DFT results

According to SevenNet-l3i5 (machine-learned potential), NaAgCl2 (P4/mmm) has a volume per atom of 22.5 Å³/atom.

At the LDA level, CaCu5-type LaNi5 (under an applied pressure of 4 GPa) (remark: doubtful) shows a volume per atom of 12.9 Å³/atom. When LaNi5 (P6/mmm) at ambient pressure is measured, the volume is 14.46 Å³/atom (diffraction).

At the PBE level, Ta2Nb2WC5 (R-3m) shows a volume per atom of 11.1 Å³/atom.

According to PBE, CsAuCuBr3 (Ama2) has a volume per atom of 34.7 Å³/atom.

According to r2SCAN, TiRu3O8 (C2/m) (-1% uniaxial strain along [001]) has a volume per atom of 10.5 Å³/atom.

At the r2SCAN level, PbSnTi2O6 (P4/mmm) shows a volume per atom of 12.1 Å³/atom.

At the PBE level, MnFe2Ni2 (P4/mmm) (ε_[001] = -1.5%, uniaxial) (remark: doubtful) shows a volume per atom of 11.2 Å³/atom.

According to PBEsol, InLiO (P4/mmm) has a volume per atom of 13.2 Å³/atom.